Simulation summary

Mo$_{3}$V$_{3}$N$_{4}$ (P4mm) was studied in PET-OMat-S (machine-learned potential), where its average volume per atom equals 10.5 A^3/atom.

Sc$_{2}$H$_{2}$ClBr$_{3}$ (P3m1) was studied in rVV10, where its formation energy equals -1.60 eV/atom.

BiIn$_{2}$Sb$_{3}$Te$_{2}$ (P1) was studied in HSE06, where its calculated E$_{gap}$ equals 0.00 eV.

SrSbO$_{2}$Cl (Cmcm) was studied in GGA-PBEsol, where its one-third of the trace of the high-frequency dielectric tensor equals 4.241 and its static refractive index n(0) averaged over directions equals 2.059.

Measurements on VLiMgO4 (Cmcm) at ambient pressure find a band gap of 3.43 eV (powder, UV-Vis diffuse reflectance). VLiMgO$_{4}$ (Cmcm) (at 2.5 GPa) was studied in M08-HX, where its calculated smallest valence-to-conduction band gap at the same k-point equals 8.931 eV.

Zn$_{2}$MgSTeSe (C2) was studied in r²SCAN, where its CBM effective mass equals 0.17 m_0.

La3Cu (P4/mmm) was studied in r2SCAN+D4, where its average volume per atom equals 30.0 A^3/atom.

Ag2Au3Zn (P4/mmm) was studied in optB86b-vdW, where its electronic density of states near the Fermi level (within about 0.2 eV) equals 0.281 states/eV per atom.